Simulation summary

Task: estimate the r2SCAN meta-GGA result for LiNi<sub>2</sub>Al [No. 225].
Answer: B<sub>0</sub> 130 GPa

Task: estimate the HSEsol result for La<sub>3</sub>InO<sub>6</sub> [No. 148].
Answer: calculated minimum direct band gap 5.05 eV, calculated band gap including spin-orbit coupling 4.95 eV, crystal density 6.35 g/cm³ and ΔE vs. competing phases 29 meV per atom

Task: estimate the the study of a defect (r2SCAN, against HSE06's band edges) result for H<sub>i</sub> in MgNbO<sub>3</sub> [No. 2].
Answer: energy of formation of the defect with the Fermi energy at the gap centre, in the growth limit that favours it 2.03 eV

Task: estimate the HSE06 hybrid DFT result for Sc<sub>3</sub>AlO<sub>6</sub> [No. 206].
Answer: calculated energy band gap 4.80 eV

Task: estimate the HSE06 hybrid DFT result for RaB<sub>2</sub>O<sub>4</sub> [No. 60].
Answer: calculated energy band gap 6.07 eV

Task: estimate the r2SCAN+rVV10 result for RbGeI<sub>2</sub>Cl [No. 8].
Answer: formation energy from the elements -1.08 eV atom⁻¹

Task: estimate the r2SCAN meta-GGA result for Ti<sub>4</sub>Au<sub>4</sub>N<sub>3</sub> [No. 166].
Answer: B<sub>0</sub> 192 GPa

Q: What does HSEsol give for Mg<sub>8</sub>InTe<sub>6</sub>Se<sub>3</sub> [No. 1]?
A: The calculated energy band gap is 1.06 eV.

Q: What does r2SCAN+rVV10 give for Li<sub>4</sub>TiO<sub>4</sub> [No. 63]?
A: The B<sub>0</sub> is 89 GPa.

Q: What does HSE06+D3 give for LaBiO<sub>4</sub> [No. 13]?
A: The calculated energy band gap is 2.58 eV.

Task: estimate the r2SCAN meta-GGA result for PbHf<sub>2</sub>GeO<sub>8</sub> [No. 121].
Answer: magnetic moment per atom 0.00 μ_B/atom

Task: estimate the r2SCAN+U result for Sc<sub>7</sub>V<sub>9</sub>O<sub>24</sub> [No. 1].
Answer: calculated energy band gap 1.04 eV

Q: What does r2SCAN meta-GGA give for Ti<sub>13</sub>Ge<sub>2</sub>O<sub>30</sub> [No. 47]?
A: The magnetic moment per atom is 0.00 μ_B/atom.

Q: What does r2SCAN meta-GGA give for Pd<sub>3</sub>Pt<sub>3</sub>Pb<sub>2</sub>Si [No. 189]?
A: The V/N is 17.2 A^3/atom.

In the lab, ZnSb2O6 (P42/mnm) shows a band gap of 3.38 eV (tri-rutile, single crystal, optical absorption) and a band gap of 3.35 eV (powder, UV-vis diffuse reflectance).
Q: What does HSE06 hybrid DFT give for trirutile ZnSb<sub>2</sub>O<sub>6</sub>?
A: The calculated minimum direct band gap is 2.77 eV and the calculated band gap including spin-orbit coupling is 2.77 eV.

Task: estimate the r2SCAN meta-GGA result for neutral V<sub>O</sub> in BiGa(BO<sub>3</sub>)<sub>2</sub> [No. 167].
Answer: vacancy-induced change in total magnetic moment 0.00 μB

Task: estimate the r2SCAN meta-GGA result for neutral V<sub>In</sub> in La<sub>3</sub>IrIn<sub>5</sub> [No. 189].
Answer: vacancy-induced change in total magnetic moment 0.00 μB

Q: What does HSE06 hybrid DFT give for LaAlWO<sub>6</sub> [No. 163]?
A: The calculated minimum direct band gap is 4.65 eV.

Experiment gives BaZnOS (Cmcm) a band gap of 3.9 eV (powder, diffuse reflectance).
Q: What does HSE06 hybrid DFT give for BaZnOS [No. 63]?
A: The calculated energy band gap is 3.41 eV.

Task: estimate the r2SCAN meta-GGA result for the (10-11) surface of YZrOs4 [P63mc].
Answer: surface energy 2.56 J/m2

Task: estimate the r2SCAN meta-GGA result for LaPtThN<sub>3</sub> [No. 2].
Answer: formation energy from the elements -1.30 eV atom⁻¹

Q: What does r2SCAN meta-GGA give for TlLaO3 [P63cm]?
A: The formation energy from the elements is -2.28 eV atom⁻¹.

Q: What does DFT-LDA give for Sc<sub>2</sub>Zr<sub>17</sub>Cu<sub>6</sub>Ga<sub>3</sub>Si<sub>25</sub>S<sub>4</sub> [No. 38]?
A: The magnetic moment per atom is 0.00 μ_B/atom.

Task: estimate the r2SCAN meta-GGA result for Hg<sub>2</sub>CdZnS<sub>4</sub> [No. 115].
Answer: magnetic moment per atom 0.00 μ_B/atom

Task: estimate the r2SCAN+rVV10 result for H<sub>i</sub> in Na<sub>2</sub>LuBiTe<sub>4</sub> [No. 13].
Answer: binding energy for single-H insertion -1.66 eV, partial atomic volume of a single added H atom 13.7 Å³ and net cell magnetic moment change ΔM for one added H atom 1 μB

Task: estimate the DFT (PBEsol) result for NiCu<sub>35</sub>Ge<sub>4</sub> [No. 25].
Answer: B<sub>0</sub> 161 GPa

Q: What does HSE06 hybrid DFT give for Pd5Se4 [P21/c]?
A: The calculated energy band gap is 0.00 eV.

Task: estimate the r2SCAN meta-GGA result for a Tm<sub>3</sub>Bi<sub>13</sub>O<sub>24</sub>(01-12) slab [No. 146].
Answer: surface energy 0.56 J/m2

Task: estimate the r2SCAN+U+rVV10 result for CuV<sub>2</sub>F<sub>12</sub> [No. 2].
Answer: sliding energy barrier 1.74 meV Å⁻²

Task: estimate the r2SCAN+rVV10 result for Ba<sub>12</sub>MoSn<sub>4</sub>P<sub>10</sub>Cl [No. 1].
Answer: formation energy from the elements -0.99 eV atom⁻¹

Task: estimate the HSE06 hybrid DFT result for Ag3TaF8 [P1].
Answer: calculated energy band gap 3.98 eV

Q: What does r2SCAN meta-GGA give for Ca<sub>5</sub>LaCoGe<sub>5</sub> [No. 11]?
A: The crystal density is 4.17 g/cm³, the ΔE vs. competing phases is 120 meV per atom, the cohesive energy (E<sub>coh</sub>) is 3.83 eV atom⁻¹ and the density of states at the Fermi energy is 0.09 per eV per atom.